Calculated properties

According to DFT (PBEsol), Fe5Co3 (C2/m) (-1.2% biaxial strain in the (001) plane) (remark: doubtful) has an E_strained − E_unstrained of 4.404 meV/atom.
According to MACE-MPA-0 (machine-learned potential), orthorhombic NbRu3O8 (Cmmm, #65) has a mean atomic volume of 11.2 Å³/atom.
According to r2SCAN+D4, rhombohedral SbBN2 (R3, #146) has a CBM effective mass of 1.75 m₀.
According to PET-OMat-S (machine-learned potential), MnFePd3Ni3 (P-4m2) (+2% biaxial strain in the (001) plane) has an E_strained − E_unstrained of 6.044 meV/atom and an average in-plane stress (tensile positive) of 3.498 GPa.
At the RPBE level, rhombohedral Pt3Zn3Al2 (R3m, #160) shows an electronic DOS in a window of about ±0.2 eV centered on the Fermi energy of 0.308 states/eV per atom.
At the DFT-LDA level, a nanosheet of GeBiSbTe4 (remark: doubtful) shows an electron affinity χ of 4.93 eV.
At the PET-OMAD-S (machine-learned potential) level, hexagonal Ta2NbN3 (P-6, #174) (remark: without LO-TO splitting) shows a highest-frequency Γ mode without LO–TO splitting of 698 cm^-1.
At the DFT (PBEsol) level, monoclinic PtNi3Ge4 (Pm, #6) ((100) in-plane biaxial strain of +2.25%, no out-of-plane cell relaxation) (remark: doubtful) shows an E_strained − E_unstrained of 12.56 meV/atom.
According to SevenNet-l3i5 (machine-learned potential), AgCuHgI4 (P222) has a heat of formation of -0.37 eV atom⁻¹.
According to DFT-LDA, 4H-SiC has a mean atomic volume of 10.1 Å³/atom. In the lab, SiC (R3m) shows a volume of 10.36 Å³/atom (diffraction).
According to TPSS, CsCl-type CoSi (Pm-3m) (remark: doubtful: it includes the strain energy of another functional's geometry) has a ΔE (vs. P213 phase) of 176.1 meV/atom.
At the HSE06@PBE level, hexagonal Ga2TeSe (P-6m2, #187) shows a calculated E_gap of 0.75 eV. In experiments on GaTe0.5Se0.5 (alloy, monoclinic, C2/m), the band gap is 1.8 eV (nanostructure, photoluminescence).
At the DFT (PBEsol) level, tetragonal ZrO2 shows a low-frequency dielectric constant of 50.0. In experiments on it, the static permittivity is 26 (tetragonal, ceramic, 298 K, at 100 kHz).
At the DFT (PBEsol) level, orthorhombic ZrVSi2 (Pmmm, #47) shows an electronic DOS in a window of about ±0.2 eV centered on the Fermi energy of 0.736 states/eV per atom and a mean Fermi speed of 3.785 10⁵ m/s.
According to HSE06@PBE, rhombohedral Ru4Ge3Si (R3, #146) (remark: doubtful: the step to a band edge, which was taken from another method's bands, may not hold here) has a calculated E_gap of 0.25 eV.
According to MACE-MPA-0 (machine-learned potential), trigonal CuInO2 (P3m1, #156) has a heat of formation of -1.00 eV atom⁻¹.